Simulation summary

When TiAs (Fm3̄m) is calculated with SCAN (remark: doubtful: it includes the strain energy of another functional's geometry), the E_f is -0.91 eV/atom. In the lab, TiAs (P63/mmc) shows a formation enthalpy of -35.8 kcal/mol, or -0.776 eV/atom (298 K).

We ran PBE on paraelectric LiNbO₃ (remark: doubtful: it includes the strain energy of another functional's geometry) and found that its E_f is -2.56 eV/atom. When LiNbO3 (hexagonal, R3c) is measured, the formation enthalpy is -1365.2 kJ/mol (298 K).

When GaAl₂P₃ (P3m1) is calculated with LDA (remark: without LO-TO splitting), the highest phonon wavenumber at q = 0 (without LO–TO splitting) is 448 cm⁻¹.

We ran PBE+D3(BJ) on 3R-MoS2 (R3m) (+0.75% shear strain between [0001] and [11-20]) and found that its minimum optical phonon frequency ω_min at the Γ point (imaginary modes negative) is 285.6 cm⁻¹.

When MgScAlO₄ (R3m) (+0.8% [112̄0] uniaxial strain) is calculated with SevenNet-l3i5 (machine-learned potential), the energy relative to the unstrained structure is 0.384 meV/atom and the tension-positive uniaxial stress is 1.385 GPa.

When hexagonal-diamond Ge (P6₃/mmc) is calculated with SevenNet-l3i5 (machine-learned potential) (remark: without LO-TO splitting), the highest phonon wavenumber at q = 0 (without LO–TO splitting) is 220 cm⁻¹. In the lab, Ge (P63/mmc) shows a highest zone-centre phonon of 299 cm⁻¹ (4-layer polytype, powder, Raman).

We ran MEAM (force field) on Fe₅CoNi₄ (P2/m) (+1% (001) biaxial strain) and found that its energy relative to the unstrained structure is 2.415 meV/atom and its mean in-plane normal stress in the tension-positive convention is 3.264 GPa.

When CrTaC2 (R-3m) is calculated with rSCAN, the total magnetic moment per atom is 0.58 Bohr magnetons per atom.